Crystal  Symmetry  Case  Theory  Remark  Result
Cs2TaNiS4  C2/c  (10-1) surface  r2SCAN+rVV10  -  surface energy 0.24 J/m2
indium titanium oxide (In₂TiO₅)  Pnma, #62  Nd-for-Ti substitution  the study of a defect (r2SCAN, against HSE06's band edges)  -  defect's formation energy in mid-gap, under the growth that favours it 4.35 eV
terbium selenide (Tb₂Se₃)  Pnma, #62  -  r2SCAN+rVV10  4f moments left out  net moment 0.00 μB/atom
tungsten selenide (WSe₂)  P6₃/mmc, #194  Fe at an interstitial site  r2SCAN+rVV10, against HSE06's band edges  relaxed again to a volume 9% larger than its try's  defect's donor level, below the conduction-band bottom 0.50 eV; defect's acceptor level, above the valence-band top 1.37 eV; defect's deepest level, from the nearer band edge 0.50 eV
NbSeS  R3m  -  r2SCAN+rVV10  -  density 5.34 g/cm³; energy above competing phases 13 meV/atom; cohesive energy 5.30 eV/atom
yttrium indium oxide (Y₃InO₆)  R-3, #148  -  a search for surface states (r2SCAN)  -  calculated reach of empty surface states into the gap 0.70 eV; calculated reach of filled surface states into the gap 0.84 eV; calculated part of the gap that surface states fill 1.54 eV
Mg2OS  Pmmn  -  a hybrid's calculation of manganese's light (HSE06 ΔSCF on r2SCAN+U's structure, scaled to measurement)  -  energy of Mn²⁺'s emission 1.818 eV
Ag2CdSnSeS3  Cm  (11-2) surface  r2SCAN+rVV10  -  surface energy 0.55 J/m2